| compound | symmetry | case | experiment | functional | remark | result |
|---|---|---|---|---|---|---|
| WCu | No. 2 | - | - | PBEsol | - | phonon-limited resistivity at 300 K 20.7 μΩ cm |
| alpha-W2C | P-3m1 | - | formation enthalpy -26.4 kJ/mol (298 K) | PET-MAD-S 1.6 (machine-learned potential) | - | formation energy 0.02 eV per atom |
| KNa2Bi | No. 225 | - | - | LDA | - | formation energy -0.46 eV per atom |
| half-Heusler HfPdSn | No. 216 | +1.2% (111) biaxial strain | unstrained HfPdSn (F-43m): volume 20.83 Å³/atom (diffraction) | r2SCAN | - | volume 21.3 Å³ per atom |
| C54 titanium digermanide | - | -2% (100) biaxial strain | - | r2SCAN | - | longest distance from Ti to its first shell of neighbours 2.921 Å; strain normal to the (100) plane 0.896 % |
| ordered Hg0.8Cd0.2S | No. 119 | - | - | r2SCAN | - | density 6.891 g/cm³; mean distance to the nearest neighbour 2.560 Å; lattice constant a 4.191 Å; lattice constant c 29.51 Å; mean distance from the Hg site to its 4 nearest neighbours 2.567 Å |
| TaPd | Pmma | - | - | MACE-MPA-0 (machine-learned potential) | - | lowest optical phonon at the zone centre (negative if imaginary) 37.78 cm⁻¹ |
| CuAl5 | No. 12 | - | - | PBEsol | - | lowest optical phonon at the zone centre (negative if imaginary) 102.2 cm⁻¹; electron-phonon coupling constant λ 0.472; electrons' mean free path at 300 K 12.44 nm |
| CuScSe2 | P4/mmm | - | - | PET-OMat-S (machine-learned potential) | - | lowest optical phonon at the zone centre (negative if imaginary) -73.77 cm⁻¹ |
| NbTaSi2C4 | No. 156 | -2.4% strain along the [11-20] axis, no transverse cell relaxation | - | PBEsol | without LO-TO splitting | highest zone-center phonon 747 cm⁻¹ |
| TaVGe | No. 129 | - | - | MACE-MPA-0 (machine-learned potential) | without LO-TO splitting | highest zone-center phonon 286 cm⁻¹ |
| tetragonal perovskite PTO | - | - | - | GW (G0W0@HSE06) | - | theoretical band gap 4.13 eV |
| ordered Mg0.5Zn0.5O | No. 115 | - | - | PET-OMAD-S (machine-learned potential) | - | volume 11.9 Å³ per atom |
| In6AlSb7 | No. 119 | - | - | PBEsol | without LO-TO splitting | highest zone-center phonon 299 cm⁻¹ |
| Pd2CuSn | No. 123 | - | - | r2SCAN | - | phonon-limited resistivity at 300 K 10.7 μΩ cm |
| ZrTiNi2Ge4 | No. 99 | at a pressure of 15 GPa | - | r2SCAN+rVV10 | - | density of states within about 0.2 eV of the Fermi level 0.615 states/eV per atom |
| SrAl4 | No. 139 | - | - | PBEsol | without LO-TO splitting | highest zone-center phonon 374 cm⁻¹ |
| BaAl2Ge2O8 | No. 147 | - | - | r2SCAN | doubtful | hole mass (harmonic mean over directions) 6.502 m_e |
| BaLa2Se3 | No. 164 | +1.2% shear deformation between [11-20] and [0001] | - | r2SCAN | without LO-TO splitting | highest zone-center phonon 180 cm⁻¹ |
| Pt2MgGa | P4/mmm | - | - | HSE06 | - | bulk modulus 156 GPa |
| ordered Ta2Si0.75Ge0.25 | No. 89 | - | - | MACE-MPA-0 (machine-learned potential) | - | bulk modulus 242 GPa |
| Na2CdSnS4 | No. 82 | +3.38% shear deformation between [110] and [001] | - | r2SCAN | - | static dielectric constant 7.3 |
| BaYLiAg | No. 139 | - | - | PBEsol | - | density of states within about 0.4 eV of the Fermi level 0.974 states/eV per atom; shear modulus (Hill average) 14.84 GPa; Young's modulus (Hill average) 38.14 GPa; highest zone-centre vibration of the computed cell 303.2 cm⁻¹; energy of mixing from BaYAg2 and BaYLi2 in the P4/mmm structure -24.16 meV/atom; Poisson's ratio (Hill average) 0.285 |
| CaZr2Ag2 | I4/mmm | - | - | PET-OMAD-S (machine-learned potential) | - | lowest optical phonon at the zone centre (negative if imaginary) 65.50 cm⁻¹ |